Computed values

When NaInSeS (space group I2$_{1}$2$_{1}$2$_{1}$) is calculated with HSE06, the calculated smallest direct band-gap energy E$_{g}$,dir is 2.67 eV and the calculated band gap with SOC is 2.65 eV.

When NaCrP$_{2}$Se$_{6}$ (space group C2) is calculated with HSE06, the calculated smallest direct band-gap energy E$_{g}$,dir is 2.04 eV.

Experimentally, Hg3AsS4Cl (P63mc) has an optical gap of 2.41 eV (taken as an indirect gap, at room temperature, from a Tauc plot of absorption, on a single crystal). We ran HSE06 on Hg$_{3}$AsS$_{4}$Cl (space group P6$_{3}$mc) and found that its calculated smallest direct band-gap energy E$_{g}$,dir is 2.73 eV, its calculated band gap with SOC is 2.34 eV and its calculated minimum direct band gap with spin-orbit coupling is 2.72 eV.

We ran r²SCAN+rVV10 on Ac$_{2}$HgO$_{2}$S$_{2}$ (space group P$\bar{3}$m1) and found that its calculated smallest direct band-gap energy E$_{g}$,dir is 2.10 eV and its calculated band gap with SOC is 2.01 eV.

When RbCuHg2I6 (space group P1) is calculated with r²SCAN+rVV10, the calculated smallest direct band-gap energy E$_{g}$,dir is 1.30 eV and the calculated band gap with SOC is 1.24 eV.

We ran r²SCAN+rVV10 on C9H8N3O5SV (space group P21/m) and found that its calculated smallest direct band-gap energy E$_{g}$,dir is 0.96 eV.

We ran HSE06 on BaCoRhO$_{6}$ (space group P1) and found that its calculated smallest direct band-gap energy E$_{g}$,dir is 1.49 eV.

We ran HSE06 on Sr$_{2}$CuO$_{2}$I$_{2}$ (space group I4/mmm) and found that its calculated smallest direct band-gap energy E$_{g}$,dir is 2.36 eV and its calculated band gap with SOC is 2.25 eV.

When BiFe$_{2}$Si$_{2}$O$_{9}$ (space group P1) is calculated with HSE06, the calculated smallest direct band-gap energy E$_{g}$,dir is 2.28 eV and the calculated band gap with SOC is 2.12 eV.

When Rb$_{2}$NaCeCl$_{6}$ (space group Fm$\bar{3}$m) is calculated with HSE06, the calculated smallest direct band-gap energy E$_{g}$,dir is 4.72 eV.

When Gd$_{2}$(BO$_{3}$)F$_{3}$ (space group P2$_{1}$/c) is calculated with HSE06, the calculated smallest direct band-gap energy E$_{g}$,dir is 7.39 eV.

We ran r²SCAN+rVV10 on GdIrBr6 (space group C2) and found that its calculated smallest direct band-gap energy E$_{g}$,dir is 2.09 eV and its calculated band gap with SOC is 1.87 eV.

When post-perovskite NaMgF$_{3}$ is calculated with HSE06, the calculated smallest direct band-gap energy E$_{g}$,dir is 9.26 eV and the calculated band gap with SOC is 9.25 eV.

We ran HSE06 on CaO$_{2}$ (space group C2/c) and found that its calculated smallest direct band-gap energy E$_{g}$,dir is 5.84 eV and its calculated band gap with SOC is 5.17 eV.

We ran HSE06 on Li2NdGdF8 (space group I-4) (remark: 4f levels left out) and found that its calculated smallest direct band-gap energy E$_{g}$,dir is 9.96 eV.

When Tl$_{3}$PuF$_{7}$ (space group Cm) is calculated with r2SCAN, the calculated smallest direct band-gap energy E$_{g}$,dir is 1.65 eV and the calculated band gap with SOC is 1.54 eV.